FePt₃ (space group C2/m) was studied in DFT (PBE) (remark: not the ground state), where its energy of formation equals -0.16 eV per atom. Experiment gives FePt3 (Pm-3m) a formation enthalpy of -82.6 kJ/mol (give or take 0.024).
Within rev-vdW-DF2, KInH2O2 (space group Amm2) is found to have a lattice constant a of 3.929 Å, a lattice constant b of 3.984 Å, a lattice constant c of 11.62 Å, a density of 3.430 g/cm³ and a mean distance to the nearest neighbour of 1.439 Å.
Within HSE06@PBE, MgO₆Sn₅ (space group Cm) is found to have a computed smallest direct gap of 2.345 eV.
Within DFT (PBEsol), La₅Pb₃ (space group P6₃/mcm) (+2.4% biaxial strain in the (0001) plane) is found to have a density of states within about 0.4 eV of the Fermi level of 1.157 states/eV per atom.
Within DFT (LDA), CdZn5O6 (space group P3m1) (remark: doubtful: the gap is so narrow that the bands may be inverted) is found to have a hole mass (harmonic mean over directions) of 0.323 m_e.
Within DFT (PBEsol), ordered Ge₀.₅Si₀.₅O₂ (space group P2₁) (+1.5% biaxial strain in the (001) plane, other dimensions held) (remark: doubtful) is found to have a mean distance to the nearest neighbour of 1.678 Å, a shortest distance from Ge to its first shell of neighbours of 1.759 Å and a longest distance from Ge to its first shell of neighbours of 1.772 Å.
Within SevenNet-l3i5+D3(BJ) (machine-learned potential), Pb2TiSnO6 (space group P4/mmm) is found to have a volume of 13.0 Å³ per atom.
β-tridymite silica (-1.6% biaxial strain in the (10-10) plane) was studied in non-SCC DFTB (tight binding), where its volume equals 16.0 Å³ per atom. As measured, unstrained SiO2 (P63/mmc) has a volume of 15.23 Å³/atom (diffraction).
NiZnPb2 (space group P-3m1) was studied in DFT (PBEsol), where its bulk modulus equals 69 GPa.
Within DFT (PBE), a sheet of GaTe is found to have a computed band gap of 1.44 eV.
Within rev-vdW-DF2, lead metavanadate (PbV₂O₆) (space group C2/m) (+0.5% biaxial strain in the (001) plane) is found to have a volume of 14.3 Å³ per atom.
Mo₅N₆Zr (space group C2/m) (+3% biaxial strain in the (010) plane, other dimensions held) was studied in DFT (PBEsol), where its mean distance to the nearest neighbour equals 2.186 Å, its shortest distance from Zr to its first shell of neighbours equals 2.281 Å and its longest distance from Zr to its first shell of neighbours equals 2.295 Å.